ordered In0.5Ga0.5AlO3 in Cm, no. 8, neutral O monovacancy (VO) (site 3 of 6), 30 atoms per supercell, pure elements as reference | PBE | defect formation enthalpy ΔHf 3.68 eV
Cu(110) slab, film thickness 6.3 Å | EAM (force field) | surface energy per unit area 1.47 J/m2 [experimental value: Cu (Fm-3m): mean surface energy = 1.67 J/m² (near melting point)]
AuCoSi2(010) slab in Pmn2_1, no. 31, film thickness 5.5 Å | PBE | nearest-neighbor distance averaged over all atoms 2.331 Å | separation of the film's two opposite outermost atomic planes 4.066 Å | minimum atomic pair distance r_min 2.239 Å
Ge3C in P3m1, no. 156 | LDA (remark: doubtful: it includes the strain energy of another functional's geometry) | formation energy from the elements 0.63 eV per atom
Al2NiMn in P4/mmm, no. 123, neutral Al monovacancy (VAl), supercell of 32 atoms | PBEsol | average displacement of first-nearest-neighbor atoms away from the defect site -0.081 Å | largest displacement of a host atom 0.113 Å
ferroelectric NbLiO3 in R3c, no. 161 | PBE | cell length a 5.189 Å | lattice parameter c 14.02 Å | density 4.507 g/cm3 | nearest-neighbor distance averaged over all atoms 1.925 Å | minimum atomic pair distance r_min 1.886 Å [experimental value: a = 5.149, c = 13.862 Å (ferroelectric rhombohedral, hexagonal setting, X-ray powder diffraction), density = 4.628 g/cm³ (ilmenite, single crystal)]
MoN in P6_3/mmc, no. 194, Sn replacing Mo (SnMo) (site 1 of 2), 1/16 substitution | PBE (remark: doubtful: it includes the strain energy of another functional's geometry) | ΔE_sub 4.11 eV
KNaTe in F-43m | PBE+D3 | calculated bandgap 1.96 eV
hcp Pd in P63/mmc, (10-10) surface, 14.4 Å film | revPBE | density of states within about 0.2 eV of the Fermi energy 2.176 states/eV per atom
ordered Hg0.5Cd0.5S(10-10) slab in P6_3mc, no. 186, film thickness 7.2 Å | HSE06@PBE | calculated bandgap 1.68 eV
zinc-blende GaN in F-43m | r²SCAN | calculated widest DOS gap near the Fermi level EF 1.935 eV | calculated energy of the lowest unoccupied state relative to the highest occupied state 1.935 eV [experimental value: band gap = 3.3 eV (zincblende, 0 K, direct)]
Pd2GeSi in Pm | PBEsol | density of states within about 0.4 eV of the Fermi energy 0.278 states/eV per atom